## AgNiO2 [Cm]
r2SCAN results
cell volume per atom: 12.2 Å^3/atom
observed: AgNiO2 (R-3m): volume = 11.45 Å³/atom (diffraction)

## orthorhombic Co3Ge [#63]
r2SCAN results
cell volume per atom: 11.3 Å^3/atom

## hexagonal NaTa3N4 [#194]
r²SCAN+rVV10 results
cell volume per atom: 11.1 Å^3/atom

## anti-Ruddlesden–Popper Ba4As2O
HSEsol results
cell volume per atom: 31.8 Å^3/atom